Simulation summary

ThOs2B2 (Fddd), +1.5% biaxial strain in the (010) plane; DFT-PBEsol; volume per atom 15.2 Å³/atom
SnSSe (Cm, #8); PET-OMat-S (machine-learned potential); volume per atom 26.0 Å³/atom
AuAlSe2 (P3m1, #156); DFT-PBEsol; volume per atom 24.7 Å³/atom
Bi2Sb2S3Se3 (R3m), at 3 GPa; PBE+D3(BJ); volume per atom 24.3 Å³/atom
Ca3SiSe (P3m1, #156); DFT-r2SCAN; volume per atom 28.7 Å³/atom
Na2Cr3SbO8 (R-3m); PBE+U; volume per atom 12.2 Å³/atom
In2Ga2SeTe3 (Pmm2, #25); MACE-MPA-0 (machine-learned potential); volume per atom 27.4 Å³/atom
RuFe (Cmmm), at 4 GPa; DFT-PBE; volume per atom 13.0 Å³/atom
NiHgSn4 (P4/mmm, #123), at 6 GPa; DFT-PBEsol; volume per atom 23.3 Å³/atom
CuBe4P3 (P-6m2, #187), at 1 GPa; DFT-PBEsol; volume per atom 12.5 Å³/atom
bcc Mo; DFT-r2SCAN; volume per atom 15.7 Å³/atom; vs experiment: volume 15.59 Å³/atom (diffraction)
LiOsO3 (R-3c, #167); PET-MAD-S 1.6 (machine-learned potential); volume per atom 9.7 Å³/atom
WTi4C5 (R-3m, #166), +1% biaxial strain in the (10-10) plane; PET-OMAD-S (machine-learned potential); volume per atom 10.1 Å³/atom
ZrOs2 (P63/mmc, #194), at 1.5 GPa; DFT-r2SCAN; volume per atom 16.7 Å³/atom; vs experiment: ZrOs2 (P63/mmc) at ambient pressure: volume 16.57 Å³/atom (diffraction)
In5Ga3Te3Se5 (Cm, #8), -1% uniaxial strain along [010]; DFT (LDA); volume per atom 28.6 Å³/atom
Ba3SrHf2O8 (Amm2); DFT-PBEsol; volume per atom 16.0 Å³/atom
PdIr (R-3m, #166); DFT-PBE; volume per atom 14.8 Å³/atom
Sn3Ge3Si2 (P3m1, #156); DFT-PBEsol; volume per atom 26.2 Å³/atom
NaLaZr2O6 (Imm2, #44), +3.6% biaxial strain in the (001) plane; DFT-r2SCAN; volume per atom 14.1 Å³/atom
CaAl2HfO6 (P4/mmm, #123), at 6 GPa; DFT-PBE; volume per atom 9.7 Å³/atom
PtAg (P-6m2, #187), +2.25% uniaxial strain along [0001]; DFT-r2SCAN; volume per atom 16.3 Å³/atom
YSc2GaN4 (C2/m, #12), -2.4% uniaxial strain along [001]; MACE-MPA-0 (machine-learned potential); volume per atom 12.1 Å³/atom
spinel FeCr2S4 (Fd-3m), -1.5% biaxial strain in the (001) plane; DFT-PBE (remark: not the ground state); volume per atom 17.5 Å³/atom; vs experiment: unstrained FeCr2S4 (Fd-3m): volume 17.85 Å³/atom (diffraction)
cubic perovskite CaSnO3 (Pm-3m, #221); DFT-PBEsol; volume per atom 13.5 Å³/atom; vs experiment: volume 12.28 Å³/atom (diffraction)